- Mg2BeHg3Se3Te3 (#8): PET-MAD-S 1.6 (machine-learned potential) (remark: without LO-TO splitting) highest Γ-point phonon frequency 372 cm⁻¹
- Al5PAs2Sb2 (#44): DFT-PBEsol calculated E_g (direct) 0.899 eV
- Cu2Ag2Zn (#139), same cell size and shape as Pd2Ag2Zn: LAK DOS within ~0.2 eV of E_F 0.290 states/eV per atom
- VNb (#65): WC atomic volume 15.4 Å³ per atom
- Ca3SiO5 (tricalcium silicate) (#215): DFT (LDA) atomic volume 13.0 Å³ per atom [measured: Ca3SiO5 (Cm): volume 13.36 Å³/atom (diffraction)]
- Ca2GaGe (#38): SCAN DOS within ~0.2 eV of E_F 0.269 states/eV per atom, avg. Fermi velocity v_F 4.732 10⁵ m/s
- Rb4ZnAs2 (R-3m): DFT-r2SCAN calculated E_g (direct) 1.075 eV
- TaRu3Zn2 (#123): MACE-MPA-0 (machine-learned potential) atomic volume 14.7 Å³ per atom